DFT results

crystal; symmetry; case; theory; remark; result; lab value
stannous sulfide (SnS); Cmc2_1, No. 36; isolated sheet, 3-layer-thick film; hybrid DFT (HSE06); -; calculated band gap Eg 1.77 eV; SnS (Pnma): optical gap = 1.41 eV (film, 4 layers, 1.8 nm, optical absorbance)
TiNiAl2; P4/mmm; neutral Ti-on-Al antisite, 32-atom cell, from the pure elements; DFT (PBEsol); -; formation energy E_f 0.82 eV; -
Pd7CuP2; I4/mmm, No. 139; -; PET-MAD-S 1.6 (machine-learned potential); -; incompressibility 147 GPa; -
Mn5FeC2; Pmn2_1, No. 31; -; DFT (PBEsol); -; "mass per unit volume 8.368 g/cm3; average nearest-neighbor distance ⟨dNN⟩ 1.953 Å; a 6.550 Å; cell length b 4.898 Å; lattice constant c 4.386 Å; mean interatomic distance between manganese and its 2 nearest neighbouring atoms 1.972 Å"; -
MnFe4Co; P3m1, No. 156; -; SevenNet-0 (machine-learned potential); -; "Hill shear modulus 52.39 GPa; E_VRH 142.4 GPa; C11 239.7 GPa; C12 145.1 GPa; C13 87.94 GPa; C33 408.5 GPa"; -
Co3Ni2; R-3m; (0001) surface, 10.0 Å film; DFT (r2SCAN); -; "density of states N(E) averaged over approximately EF ± 0.2 eV 0.895 states/eV per atom; spin polarization around the Fermi energy -67.77 %; largest single-site spin moment (m_max) 1.967 μ_B"; -
Sr5Pd2Ag; Fmmm, No. 69; point defect v_Ag[0], pure-element reservoirs, 32-atom supercell; SevenNet-0 (machine-learned potential); -; formation energy E_f 0.70 eV; -
beta-Al2TiO5; Cmcm; Ni substituting for Al, 12.5% Ni; DFT (PBEsol); -; calculated electronic gap between occupied and empty levels 0.656 eV; -
HfCo4As2; P4_2/mnm, No. 136; point defect Si_As, site fraction 1/8; DFT (r2SCAN); -; ΔE_sub -0.53 eV; -
elemental ruthenium (Ru); R-3m, No. 166; (11-20)-oriented surface, film thickness 6.7 Å; SG4; doubtful: it includes the strain energy of another functional's geometry; surface energy 3.73 J/m2; -
TiMo2NbTe4Se4; Pm; -; PET-OMat-S (machine-learned potential); doubtful: it includes the strain energy of another functional's geometry; formation energy referenced to the Pmm2 phases of TiMo2NbSe8 and TiMo2NbTe8 -5.767 meV per atom; -
Ni4Cu4AlIn5; Amm2, No. 38; -; DFT (r2SCAN); -; "density of states N(E) averaged over approximately EF ± 0.4 eV 0.377 states/eV per atom; formation energy referenced to the I4mm phases of Ni2Cu2Al3 and Ni2Cu2In3 23.17 meV per atom"; -